Simulation summary

According to r²SCAN, Cs6OTeS in P3m1, trigonal (remark: doubtful) has a hole mass (harmonic mean over directions) of 1.729 m_e.

At the PBEsol level, Cd2Mg3ZnS6 in P1 shows a hole mass (harmonic mean over directions) of 0.549 m_e, a shear modulus (Hill average) of 19.72 GPa, a Young's modulus (Hill average) of 53.46 GPa, a Poisson's ratio (Hill average) of 0.355 and a longitudinal speed of sound in a polycrystal of 5.087 km/s.

At the r²SCAN+D3(BJ) level, Ag2GaBSe4 in I-4, tetragonal shows a formation energy of -0.3 eV/atom.

At the HSE06 level, TiNbMoCu in F-43m, cubic (biaxially strained by -0.5% in the (001) plane) shows a calculated band gap of 0.0 eV.

At the SevenNet-l3i5 (machine-learned potential) level, Ga3Al2N4P in R3m, rhombohedral shows a formation energy of -0.7 eV/atom.

According to PBEsol, Ca4H7F in P-43m, cubic (remark: doubtful) has a static dielectric constant of 10.

In the lab, ZrSe2 (1T, P-3m1) shows a band gap of 1.1 eV. According to DSH, zirconium diselenide in R-3m, rhombohedral has a calculated band gap of 1.0 eV.

At the PBEsol level, NbTi2Mo5 in I4/mmm, tetragonal shows a volume of 15 Å³/atom.

According to MS2, SrAuZn2Ge in I4mm, tetragonal (fixed CaAuZn2Ge cell) has a density of states within about 0.2 eV of the Fermi level of 0.301 states/eV per atom.

At the PBEsol level, ordered MgSe0.5Te0.5 in I-42d, tetragonal (biaxially strained by +1.2% in the (001) plane) shows an energy relative to the unstrained cell of 0.920 meV/atom and a mean in-plane stress, positive in tension of 0.410 GPa.

According to PET-MAD-S 1.6 (machine-learned potential), Ti3MoCN3 in R3m, rhombohedral has an elastic constant C44 of 162.1 GPa, a Poisson's ratio (Hill average) of 0.277, a longitudinal speed of sound in a polycrystal of 8.459 km/s, a transverse speed of sound in a polycrystal of 4.697 km/s and an elastic Debye temperature of 727.7 K.

According to AM05, SrAg4 in I4/mmm, tetragonal has a density of states within about 0.2 eV of the Fermi level of 0.333 states/eV per atom.

At the HSE06 level, YPt2Cu in P4/mmm, tetragonal (fixed YPt2Pd cell) shows a density of states within about 0.2 eV of the Fermi level of 0.165 states/eV per atom and a mean Fermi velocity of 8.228 10⁵ m/s.

At the PBEsol level, WTiSiN in Pmm2, orthorhombic shows a resistivity at 300 K of 28 μΩ cm.

As measured, unstrained LaAlO3 (R-3c) has a band gap of 5.6 eV (single crystal, optical measurement). According to HISS, rhombohedral perovskite lanthanum aluminate (-0.8% uniaxial strain parallel to [0001]) has a calculated band gap of 6.1 eV.

According to PET-OMat-S (machine-learned potential), ordered InAs0.25P0.75 in Pm-3m, cubic (-2% uniaxial strain parallel to [110]) (remark: without LO-TO splitting) has a highest zone-center phonon of 229 cm-1.